At the r2SCAN with HSE06 band edges level, a native Mg interstitial (Mg(i)) in Mg4ZrN4 in P-1, #2 (remark: further charges may be stable) shows a PL band width W(300 K) for hole capture by the +1 state of 0.53 eV.
According to r2SCAN+rVV10 with HSE06 band edges, a Sn-on-S antisite defect (Sn(S)) in alpha-SnS (in the growth regime where the defect forms most readily) (remark: further charges may be stable) has a formation energy (charge -2, Fermi level at VBM) of 2.98 eV.
According to HSE06, S vacancy in Cu2In2Te3S in C2 has an acceptor level (0/1-) above Ev of 0.94 eV and an acceptor level (0/1-) below Ec of 0.06 eV.
According to r²SCAN, a NbPd6Au(101) slab in P4/mmm, #123 (outermost layer 2 Pd, subsurface NbPd) has a WF of 4.39 eV.
At the r²SCAN level, a small hole polaron in Bi2MgO5 in Pbca, #61 shows a polaron binding energy of 0.33 eV, a level energy relative to the VBM (E − E_VBM) of 0.82 eV and a lattice distortion energy of 0.49 eV.
According to r2SCAN+U+rVV10, the (100) surface of Mn(SO4)2 in C2/m (ending in O over S, O and 2 O) has a sphere-integrated magnetic moment of the topmost manganese atoms of 2.74 μB.
According to r2SCAN+rVV10, the (110) surface of rock-salt CaSe in Fm-3m (ending in CaSe over CaSe) has a shift of the outer Ca atoms toward the vacuum, relative to the slab midplane of -0.19 Å and a shift of the outer Se atoms toward the vacuum, relative to the slab midplane of 0.04 Å.
Experiment gives BiScO3 (C2) a volume of 13.73 Å³/atom (diffraction). According to r²SCAN, monoclinic perovskite BiScO3 has a volume of 13.8 Å3/atom.
According to r²SCAN, a neutral Ir vacancy (V(Ir)) in B2 YIr (iridium-rich environment) has a formation energy of the unrelaxed defect of 1.11 eV and a ΔM_net of 1.2 μB.
At the r2SCAN+rVV10 with HSE06 band edges level, N incorporated on the Te sublattice (N(Te)) in CaTe2 in Pa-3, #205 shows a donor level (1+/0) above Ev of 0.48 eV, a donor level (1+/0) below Ec of 2.11 eV, an acceptor level (0/1-) above Ev of 0.85 eV and an acceptor level (0/1-) below Ec of 1.74 eV.
According to HSE06, N on Te's site in Sr3TeS2 in Immm has a donor level (1+/0) above Ev of 0.40 eV, a donor level (1+/0) below Ec of 2.25 eV, an acceptor level (0/1-) above Ev of 1.24 eV and an acceptor level (0/1-) below Ec of 1.41 eV.
At the r²SCAN level, the In-Ti pair (In(Hf)–Ti(Hf)) in monoclinic HfO2 shows a double acceptor level (1-/2-) above Ev of 3.63 eV and a triple acceptor level (2-/3-) above Ev of 4.63 eV.